Calculated properties

NbZnGa (space group P4/nmm), (100) surface, 9.2 Å film by r²SCAN+SOC → average DOS within approximately ±0.2 eV of the Fermi level 0.543 states/eV per atom
tetragonal TiS2 (space group I4_1/amd, no. 141), Re_Ti defect, site fraction 1/8 by r²SCANh → calculated occupied-unoccupied gap 0.000 eV
Ag5Pd3 (space group C2/m) by PET-MAD-S 1.6 (machine-learned potential) → atomic volume 16.4 A^3/atom
hexagonal Zr5Pb3 (space group P6_3/mcm, no. 193), Ti_Zr defect (8-fold site), site fraction 1/20 by SG4 → average DOS within approximately ±0.4 eV of the Fermi level 0.746 states/eV per atom
monoclinic In3PAs2 (space group Cm, no. 8), V_In^× defect (site 5 of 6), supercell size: 36 atoms by HSE06 (remark: doubtful: the moment doesn't fit the electron count, so bands are partly filled on this k-mesh) → calculated largest energy gap near the Fermi level 0.372 eV, calculated occupied-unoccupied gap 0.000 eV, total spin moment m_s of the cell 1.5 μ_B, maximum spin magnetic moment on a single atom 0.293 μ_B [experiment: undoped In3PAs2 (alloy, F-43m): band gap 0.7 eV (0 K, transmission edge and photoluminescence)]
orthorhombic Y2Sc3InN6 (space group Pmmm, no. 47), Ge_In defect, site fraction 1/4 by HSE06 → calculated largest energy gap near the Fermi level 1.522 eV, calculated occupied-unoccupied gap 0.000 eV
rhombohedral RbCrSe2 (space group R-3m, no. 166), (11-20) surface plane, 7.6 Å thick by PBEsol → ionization potential 3.18 eV
hexagonal Ni3GaTe2 (space group P6_3/mmc, no. 194), isolated sheet, N = 2 layers by HSE06+D3(BJ) → work function Φ 4.51 eV